## BaZnAsF (P4/nmm), (100) surface, 4.2 Å film
SevenNet-l3i5 (machine-learned potential) results
surface energy: 0.40 J/m²

## NbTaTi2Si4 (Pmmm, orthorhombic), neutral Ti vacancy (next to 8 Si and 4 Ta), cell size N_atoms = 32
SCAN results
density of states within about 0.4 eV of the Fermi level: 0.449 states/eV per atom

## Ti3CN2 (P-3m1, trigonal), neutral C-on-N antisite defect, cell size N_atoms = 24
DFT (PBE) results
density of states within about 0.4 eV of the Fermi level: 0.342 states/eV per atom

## YLuSe2F2 (R-3m, rhombohedral)
DFT (PBE) results
lattice constant a: 4.038 Å
lattice constant c: 26.74 Å

## TaNbBi2 (Imm2), (010) surface, 7.8 Å film
WC results
remark: doubtful: it includes the strain energy of another functional's geometry
surface energy: 0.36 J/m²

## Sn2SO3 (R-3m, rhombohedral), neutral Sn vacancy (6-fold site), cell size N_atoms = 24
DFT (r2SCAN) results
mean outward shift of the defect site's first shell of neighbours: 0.373 Å
largest shift of a host atom: 0.411 Å

## Ta3CN2 (Amm2, orthorhombic)
WC results
remark: doubtful: it includes the strain energy of another functional's geometry
energy of formation: -1.17 eV per atom

## MgCd3O4(010) surface (Amm2, orthorhombic), 8.6 Å thick film
hybrid DFT (HSE06) results
ionization potential: 6.15 eV

## WC-type VN (P-6m2)
PET-OMAD-S (machine-learned potential) results
volume: 8.3 Å³ per atom
measured: VN (Fm-3m): volume = 8.82 Å³/atom (293 K, diffraction)

## Hf2Al3 (Fdd2, orthorhombic), neutral Al interstitial, Hf-rich case, periodic cell with 30 atoms
DFT (r2SCAN) results
defect formation energy: 4.18 eV

## WMo(100) surface (Cmmm, orthorhombic), 7.8 Å thick film
DFT (PBE) results
remark: doubtful: the k-mesh, or the interpolation on it, may be too coarse
density of states within about 0.2 eV of the Fermi level: 1.278 states/eV per atom

## In2AsP (P3m1), Cd substituting for In (next to 1 As and 3 P), 1 in 18
DFT (PBEsol) results
substitution energy: 0.75 eV

## Hg2Mg5ZnS4Se4 (Imm2, orthorhombic)
MACE-MPA-0 (machine-learned potential) results
bulk modulus: 49 GPa

## PtPdGeSi (P2_1/m, monoclinic)
DFT (PBE) results
density of states within about 0.4 eV of the Fermi level: 0.283 states/eV per atom

## Be3La2As4 (P-6m2, hexagonal)
rSCAN results
volume: 24.3 Å³ per atom

## schiavinatoite (BNbO4), (110) facet, 6.7 Å thick film
PW91 results
electron affinity: 5.20 eV

## wurtzite InP (P63mc), (11-20) surface, 6.3 Å film
HSE06@PBE results
computed smallest direct gap: 2.113 eV
measured: InP (P63mc): band gap = 1.42 eV (nanostructure, 300 K, photoluminescence)

## GeSi2C2Sn(11-20) surface (P3m1, trigonal), 3.5 Å thick film
DFT (PBEsol) results
surface energy: 0.91 J/m²

## PtNiTe2(11-20) surface (R3m, rhombohedral), 5.8 Å thick film
DFT (PBE) results
remark: doubtful: it includes the strain energy of another functional's geometry
surface energy: 0.41 J/m²

## HgIn2Te4 (I-42m, tetragonal)
PET-OMAD-S (machine-learned potential) results
bulk modulus: 28 GPa
measured: bulk modulus = 29.9 GPa (defect stannite, single crystal, 77 K or room temperature, ultrasonic pulse superposition)

## WMoO6 (Pmn21)
DFT (PBE) results
hole mass (harmonic mean over directions): 1.824 m_e

## GaAlPSb (R3m, rhombohedral)
rSCAN results
computed band gap: 0.00 eV

## MgO (Fm-3m), neutral O vacancy, 32-atom cell
HSE06@PBE results
computed widest gap near the Fermi level: 4.109 eV
computed gap between filled and empty levels: 4.109 eV
measured: undoped MgO (Fm-3m): band gap = 7.83 eV

## CoNiGeSi (Pmn21), (010) surface, 5.3 Å film
DFT (PBE) results
density of states within about 0.2 eV of the Fermi level: 1.060 states/eV per atom

## InGaSSe (R3m), sheet, 1 layer
PBE+D3(BJ) results
ionization potential: 5.87 eV

## WMoGeSi3(010) surface (Amm2, orthorhombic), 9.1 Å thick film
DFT (LDA) results
remark: doubtful: it includes the strain energy of another functional's geometry
surface energy: 2.40 J/m²

## Sb3GaSe4Te2 (Cm, monoclinic), isolated sheet, 2-layer
r2SCAN+D3(BJ) results
remark: doubtful
electron affinity: 4.57 eV

## BN (Fmm2, orthorhombic), neutral interstitial H atom, cell size N_atoms = 24
hybrid DFT (HSE06) results
remark: doubtful: the moment doesn't fit the electron count, so bands are partly filled on this k-mesh
computed widest gap near the Fermi level: 3.961 eV
computed gap between filled and empty levels: 0.000 eV
net spin moment of the cell: 0.750 μB
largest spin moment on one atom: 0.068 μB
measured: undoped BN (h-BN, P63/mmc): band gap = 6.1 eV

## Ru3Ti2Al (P-3m1)
WC results
remark: doubtful: it includes the strain energy of another functional's geometry
energy of mixing from RuAl and RuTi in the Pm-3m structure: -65.85 meV/atom

## ZrSnS2Se2 (Pm, monoclinic)
DFT (LDA) results
density of states within about 0.2 eV of the Fermi level: 0.198 states/eV per atom

## Ni2Cu2Al3 (C2/m), (001) surface, 11.7 Å film
DFT (PBE) results
mean distance to the nearest neighbour: 2.444 Å
distance between the film's outermost nuclei: 10.26 Å
shortest distance between two atoms: 2.323 Å

## GeSn4SiN8 (Pm, monoclinic)
PET-OMAD-S (machine-learned potential) results
energy of formation: -0.05 eV per atom